GGA-PBEsol gives SrBe2N2 (space group I4/mcm) (remark: without LO-TO splitting) a highest Γ-point phonon frequency of 1050 cm-1.

MACE-MPA-0+D3(BJ) (machine-learned potential) gives CsZnCl3 (space group Pm-3m) (remark: without LO-TO splitting) a highest Γ-point phonon frequency of 207 cm-1.

r²SCAN predicts that ordered Hf0.5Zr0.5N (space group P-6m2) (remark: without LO-TO splitting) has a highest Γ-point phonon frequency of 637 cm-1.

MACE-MPA-0 (machine-learned potential) gives alpha-Sn (space group Fd-3m) (+1.5% biaxial strain in the (001) plane) (remark: without LO-TO splitting) a highest Γ-point phonon frequency of 158 cm-1. Experimentally, Sn (alpha-Sn, diamond structure, Fd-3m) has a highest zone-centre phonon of 197 cm⁻¹ (film, Raman spectroscopy).